| Crystal | Space group | Case | experiment | Method | Atomic volume [Å^3/atom] |
|---|---|---|---|---|---|
| InS | Pnnm | -0.5% biaxial strain in the (001) plane | unstrained InS (Pnnm): volume 23.29 Å³/atom (diffraction) | DFT-PBEsol | 22.9 |
| Hg3CdSe2Te2 | R3m | - | - | DFT-HSE06 | 32.3 |